First-principles data

BaSrBi$_{4}$O$_{8}$ (Cm, monoclinic); DFT-LDA (remark: doubtful); harmonic mean of the directional hole effective masses 2.165 m_e
2H-GeC, -1.5% equibiaxial strain in (0001); DFT-LDA; ΔE vs. the undeformed cell 9.051 meV/atom; average of the two in-plane principal stresses (tension taken as positive) -8.252 GPa
BaPbRhGe$_{2}$ (I4mm, tetragonal); SevenNet-l3i5 (machine-learned potential) (remark: without LO-TO splitting); highest optical phonon frequency at Γ 191 cm⁻¹
PtAg$_{3}$ (I4/mmm, tetragonal); PET-OMat-S (machine-learned potential); enthalpy of formation 0.00 eV/atom
Ba$_{2}$Zn$_{2}$Sn (C2/c, monoclinic); DFT (r2SCAN); V/N 30.7 A^3/atom
AuGaClBr3 (P1); DFT (PBEsol); bulk modulus B$_{0}$ 3 GPa
YGa (Cmcm, orthorhombic), under uniaxial strain of -2% in the [100] direction; hybrid DFT (HSE06); calculated E$_{g}$ 0.00 eV
Ca$_{2}$CrP$_{3}$ (P$\bar{1}$, triclinic), -2% equibiaxial strain in (001); hybrid DFT (HSE06); average DOS within approximately ±0.4 eV of the Fermi level 0.183 states/eV per atom; ΔE vs. the undeformed cell 4.688 meV/atom; average of the two in-plane principal stresses (tension taken as positive) -1.867 GPa
CrV2MoN4 (P3m1), P3m1 order with 9% unlike pairs; PBEsol+DMFT; max. long-lived d moment (PM state) 0.355 μB; largest instantaneous d-shell magnetic moment 1.925 μB; quasiparticle mass enhancement factor m*/m$_{b}$ 1.321
CuAlSe$_{2}$ (Pmn2$_{1}$, orthorhombic); DFT (PBEsol); average DOS within approximately ±0.2 eV of the Fermi level 0.022 states/eV per atom; Voigt–Reuss–Hill shear modulus 26.03 GPa; Hill-averaged Young's modulus 69.16 GPa; Voigt-Reuss-Hill Poisson ratio ν$_{VRH}$ 0.329; polycrystalline longitudinal sound velocity 4.611 km/s; isotropic aggregate V$_{S}$ 2.330 km/s
PtCu$_{3}$ (Pm$\bar{3}$m, cubic), +2% equibiaxial strain in (110); hybrid DFT (HSE06); average DOS within approximately ±0.2 eV of the Fermi level 0.240 states/eV per atom; ΔE vs. the undeformed cell 8.486 meV/atom; average of the two in-plane principal stresses (tension taken as positive) 5.221 GPa
VIr$_{2}$Co (Pmmn, orthorhombic); DFT (r2SCAN); average DOS within approximately ±0.2 eV of the Fermi level 0.749 states/eV per atom
Rh$_{4}$NiPt$_{5}$ (P3m1, trigonal); PET-OMat-S (machine-learned potential); enthalpy of formation 0.04 eV/atom
TiNi$_{2}$Al$_{5}$ (P2/m, monoclinic); EAM (force field) (remark: without LO-TO splitting); highest optical phonon frequency at Γ 343 cm⁻¹
AgW$_{3}$ (Fm$\bar{3}$m, cubic); DFT (PBEsol); calculated E$_{g}$ 0.00 eV
PbMnMgF$_{6}$ (P312, trigonal); rSCAN; harmonic mean of the directional hole effective masses 5.223 m_e; largest local magnetic moment (spin contribution) 4.600 μB
Cd₂Pb₄SSe₄Te (C2, no. 5), -0.8% isotropic strain within the (100) plane; hybrid DFT (HSE06); a 7.517 Å; unit-cell edge length b 12.69 Å; lattice constant c 7.394 Å; calculated density 7.685 g/cm³; nearest-neighbor distance averaged over all atoms 2.878 Å; shortest Se nearest-neighbour distance 2.753 Å
BaSrCaFeS$_{6}$ (P4$_{2}$/mmc, tetragonal); DFT (PBEsol); average DOS within approximately ±0.4 eV of the Fermi level 0.751 states/eV per atom; spin polarization near the Fermi level -39.84 %; largest local magnetic moment (spin contribution) 1.927 μB
CaTaNO2 (P4/mmm); DFT (PBEsol); minimum optical phonon frequency ω$_{min}$ at the Γ point (imaginary modes negative) -288.4 cm⁻¹
Mg$_{4}$TiAg$_{5}$ (P4/mmm, tetragonal); DFT (r2SCAN); calculated E$_{g}$ 0.00 eV
Ir$_{3}$Rh$_{3}$Al$_{2}$ (Pmmm, orthorhombic); DFT-LDA; enthalpy of formation -0.39 eV/atom
C10H7As3 (P-1); ωB97X; calculated min. direct gap 6.646 eV
GaSe (F-43m); r2SCAN-L; enthalpy of formation -0.21 eV/atom; vs measured: GaSe (P-6m2): formation enthalpy = -159 kJ/mol, or -0.824 eV/atom (298 K)
Ti$_{8}$NiHg$_{3}$ (P4/mmm, tetragonal); DFT (PBEsol); average DOS within approximately ±0.4 eV of the Fermi level 0.904 states/eV per atom; Voigt–Reuss–Hill shear modulus 45.13 GPa; Hill-averaged Young's modulus 121.0 GPa; C11 215.2 GPa; C12 48.43 GPa; C13 114.3 GPa
Na$_{2}$MgCl$_{2}$Br$_{2}$ (Cmmm, orthorhombic); DFT (PBEsol); electron band mass 0.35 m_e
V3Mo2Cr4 (P-3m1); DFT (r2SCAN); average DOS within approximately ±0.2 eV of the Fermi level 0.531 states/eV per atom
Li2Lu2Pd2SnSi (R3m), on the lattice of Li2Lu2Pd2SiGe; hybrid DFT (HSE06); electron band mass 0.38 m_e
BaIrPb (P4/nmm, tetragonal), at 6 GPa; DFT (r2SCAN); V/N 26.4 A^3/atom
MgCd$_{2}$Te$_{3}$ (C2, monoclinic), sheared by +1.5% between the [100] and [010] axes; optB88-vdW; harmonic mean of the directional hole effective masses 0.390 m_e
Pt$_{10}$NiPd (C2/m, monoclinic); hybrid DFT (HSE06); calculated E$_{g}$ 0.00 eV
Sr$_{6}$TaSe$_{8}$ (Fm$\bar{3}$m, cubic); SevenNet-0 (machine-learned potential); Voigt–Reuss–Hill shear modulus 16.51 GPa; Hill-averaged Young's modulus 42.32 GPa; C11 67.22 GPa; C12 14.90 GPa; C44 12.02 GPa; Voigt-Reuss-Hill Poisson ratio ν$_{VRH}$ 0.282
InGa3Al2N6 (C222); DFT (PBEsol); harmonic mean of the directional hole effective masses 0.428 m_e; Voigt–Reuss–Hill shear modulus 96.17 GPa; Hill-averaged Young's modulus 245.3 GPa; Voigt-Reuss-Hill Poisson ratio ν$_{VRH}$ 0.276; estimated Vickers hardness (empirical correlation) 14.52 GPa